DFT results

| compound | symmetry | case | method | remark | result | experimental value |
|---|---|---|---|---|---|---|
| Ba2H3NO6 | P-62m, hexagonal | uniaxial [0001] strain of +2%, laterally clamped | PBE+D4 | - | energy relative to the unstrained cell 1.506 meV/atom; uniaxial stress, positive in tension 1.727 GPa | - |
| YSc3GaN5 | Cm, monoclinic | - | PET-OMAD-S (machine-learned potential) | - | lowest optical phonon at the zone centre (negative if imaginary) 89.69 cm⁻¹ | - |
| HfZrGe2O8 | I-4, tetragonal | ε_biax = -1.5% in the (001) plane | GGA-PBEsol | - | lattice constant a 4.787 Å; lattice constant c 10.64 Å; density 7.396 g/cm³; mean distance to the nearest neighbour 1.825 Å; shortest distance from Hf to its first shell of neighbours 2.100 Å; longest distance from Hf to its first shell of neighbours 2.253 Å | - |
| ZrTiN2Cl2 | Pmm2, orthorhombic | - | DFT-LDA | without LO-TO splitting | highest zone-center phonon 710 cm-1 | - |
| tistarite (titanium(III) oxide) | - | - | GGA-PBEsol | - | volume 10 Å³/atom | volume = 10.53 Å³/atom (diffraction) |
| NbTi2MoN4 | P4/mmm, tetragonal | at 2 GPa | GGA-PBEsol | - | volume 10 Å³/atom | - |
| ZrPtSe4 | P2/c, monoclinic | ε_biax = +1% in the (100) plane | PET-MAD-S 1.6+D3(BJ) (machine-learned potential) | - | volume 24 Å³/atom | - |
| Ru3Ir | Pmm2, orthorhombic | - | GGA-PBEsol | - | volume 13 Å³/atom | - |
| In2Al2SbPAs2 | P1 | P1 order with 56% unlike pairs | r²SCAN | - | volume 26 Å³/atom | - |
| YNbO4 | P2/c | - | SevenNet-l3i5 (machine-learned potential) | - | shear modulus (Hill average) 59.13 GPa; Young's modulus (Hill average) 155.5 GPa; Poisson's ratio (Hill average) 0.315; longitudinal speed of sound in a polycrystal 6.383 km/s; transverse speed of sound in a polycrystal 3.319 km/s; elastic Debye temperature 474.3 K | - |
| Cd3ZnO4 | Pmm2, orthorhombic | - | GGA-PBEsol | - | formation energy -1.1 eV/atom | - |
| Nd2NiO4 | I4/mmm | at 9 GPa | GGA-PBE | not the ground state | magnetic moment 1.0 μB/atom | - |
| MgZnW2O8 | P2, monoclinic | at 4 GPa | GGA-PBE | - | longest distance from Zn to its first shell of neighbours 2.207 Å; change in volume -2.745 % | - |
| Li2PdO2 | Immm, orthorhombic | uniaxial [010] strain of -2.25%, laterally clamped | GW (G₀W₀@PBEsol) | - | computed band gap 2.9 eV | - |
| FeCoNi | P2/m, monoclinic | - | revTPSS | - | computed band gap 0.0 eV | - |
| β-quartz GeO2 | P6222 | - | HSE06@PBE | - | computed smallest direct gap 5.165 eV | GeO2 (rutile, P42/mnm): band gap = 4.68 eV |
| Cd6Se5Te | Cm, monoclinic | - | GGA-PBE | doubtful: it includes the strain energy of another functional's geometry | formation energy -0.6 eV/atom | - |
| polar orthorhombic zirconium dioxide | - | uniaxially strained by +0.75% along [001] | GGA-PBE | - | volume 12 Å³/atom | unstrained ZrO2 (Pca21): volume = 11.28 Å³/atom (diffraction) |
| wurtzite gallium antimonide | P63mc, hexagonal | - | SevenNet-l3i5+D3(BJ) (machine-learned potential) | without LO-TO splitting | highest zone-center phonon 189 cm-1 | GaSb (F-43m): highest zone-centre phonon = 226 cm⁻¹ (by Raman scattering, on a bulk sample) |
| cubic BaFeO3 | - | ferromagnetic (001) planes stacked antiferromagnetically | GGA-PBEsol | - | volume 12 Å³/atom | BaFeO3 (R3m): volume = 13.08 Å³/atom (293 K, diffraction) |
| L12 TiPd3 | Pm-3m, cubic | - | optB88-vdW | - | mean Fermi velocity 2.461 10⁵ m/s; shear modulus (Hill average) 86.72 GPa; Young's modulus (Hill average) 225.2 GPa; elastic constant C11 267.7 GPa; elastic constant C12 145.5 GPa; elastic constant C44 109.7 GPa | - |
| hexagonal boron nitride | - | +1.12% [1-100]/[11-20] shear strain | rev-vdW-DF2 | - | energy relative to the unstrained cell 1.200 meV/atom; shear stress 3.829 GPa | - |
| CoCuSbP | P3m1 | -1% biaxial strain in the (11-20) plane | GGA-PBE | - | density of states within about 0.2 eV of the Fermi level 0.532 states/eV per atom; mean Fermi velocity 4.982 10⁵ m/s; energy relative to the unstrained cell 1.468 meV/atom; mean in-plane stress, positive in tension -1.441 GPa | - |
| BAl3As4 | P-4m2, tetragonal | - | GGA-PBE | - | density 3.864 g/cm³; mean distance to the nearest neighbour 2.366 Å; lattice constant a 3.867 Å; lattice constant c 11.25 Å; mean distance from the B site to its 4 nearest neighbours 2.241 Å | - |
| CaSrTi2O6 | Pmm2, orthorhombic | - | r²SCAN | - | volume 12 Å³/atom | - |
| RuFeS4 | P2/m, monoclinic | ε_biax = +1.5% in the (010) plane | GGA-PBEsol | - | longest distance from Fe to its first shell of neighbours 2.251 Å; strain normal to the (010) plane -0.943 % | - |
| LaBiFe2O6 | R3, rhombohedral | spin-unpolarized | GGA-PBEsol | - | density of states within about 0.2 eV of the Fermi level 1.289 states/eV per atom; energy relative to the ferromagnetic start 432.6 meV per Fe atom | - |
| ScInO3 | P63/mmc | - | GGA-PBEsol | - | volume 13 Å³/atom | - |
| CoCl2 (cobalt(II) chloride) | - | freestanding sheet | HSE | - | magnetic moment 1.0 μB/atom | - |
| YFe2Si2 | I4/mmm, tetragonal | - | DFT-LDA | - | density of states within about 0.2 eV of the Fermi level 0.874 states/eV per atom | - |
| LaYAl2O6 | R32 | +3.6% uniaxial strain along [11-20] | r²SCAN | doubtful: two programs disagree under PBEsol | electron effective mass 1.12 m_e | - |
| NbTaCo6 | P4/mmm, tetragonal | - | SevenNet-l3i5 (machine-learned potential) | - | formation energy -0.2 eV/atom | - |